Task: estimate the r2SCAN meta-GGA result for orthorhombic CuLi₂PO₄ (Pmn2₁, no. 31).
Answer: bulk elastic modulus 89 GPa

Q: What does r2SCAN+rVV10 give for the (001) surface plane of monoclinic AlTlS₂ (C2/c, no. 15)?
A: The ionization potential (semilocal DFT) is 5.91 eV and the χ (semilocal DFT) is 3.74 eV.

Task: estimate the r2SCAN meta-GGA result for A15 Mo₃Ge (Pm3̄n, no. 223).
Answer: net magnetic moment μ 0.00 μB/atom

Q: What does r2SCAN+rVV10 give for tetragonal NbSc₂Ba₅O₉Br₂ (P4mm, no. 99)?
A: The elongation of the equilibrium crystal habit is 1, the flatness of the minimum-surface-energy crystal shape is 4.24, the proportion of the equilibrium particle surface occupied by the dominant facet type is 70 %, the surface energy weighted by Wulff facet area fractions is 0.44 J m-2, the formation energy E_f of 5 nm NPs is -3.127 eV atom⁻¹ and the Wulff shape sphericity Ψ is 0.64.

Task: estimate the HSE06 hybrid DFT result for orthorhombic ordered Ba₀.₅Ca₀.₅Ga₂O₄ (Imm2, no. 44).
Answer: calculated band gap 4.89 eV

Experiment gives Ta2Zn3O8 (C2/c) a band gap of 4.5 eV (powder, UV-Vis diffuse reflectance).
Q: What does r2SCAN meta-GGA give for monoclinic Ta₂Zn₃O₈ (C2/c, no. 15)?
A: The calculated band gap is 4.26 eV.

Q: What does r2SCAN meta-GGA give for cubic Al₃FeAc₄O₁₂ (Im3̄m, no. 229)?
A: The crystallographic density Dx is 8.71 g/cc, the formation energy with respect to competing phases is 8 meV/atom and the cohesive energy of the solid is 6.57 eV atom⁻¹.

Q: What does r2SCAN meta-GGA give for tetragonal PdNb₈Si₂Sb₄ (I4̄2m, no. 121)?
A: The bulk elastic modulus is 159 GPa.

Q: What does r2SCAN+rVV10 give for monoclinic lead tetrachloride (C2/c, no. 15)?
A: The calculated band gap is 2.02 eV.

Task: estimate the G₀W₀@r2SCAN result for HgCd2O2(OH)Cl (C2/m).
Answer: bandgap calculated with G0W0 3.07 eV

Task: estimate the r2SCAN+rVV10 result for the (103) surface of ThRu2Si2 (I4/mmm).
Answer: surface energy σ 2.13 J m-2

Task: estimate the r2SCAN meta-GGA result for triclinic Al₃MgB₃O₁₀ (P1̄, no. 2).
Answer: bulk elastic modulus 230 GPa

Q: What does r2SCAN meta-GGA give for trigonal copper(I) fluoride (P3₁21, no. 152)?
A: The calculated smallest direct gap is 1.70 eV.

Q: What does r2SCAN meta-GGA give for Fe3Pt (P4/mbm)?
A: The bulk elastic modulus is 190 GPa.

Q: What does r2SCAN+rVV10 give for rhombohedral Ga₂Cu₂Ca₅As₄S₂ (R3m, no. 160) (elements: Ca and Ga)?
A: The lowest E_f(Ca_Ga + Ga_Ca) is 1.39 eV.

Task: estimate the HSE06 hybrid DFT result for orthorhombic KB₄P₅ (P222₁, no. 17).
Answer: calculated smallest direct gap 2.57 eV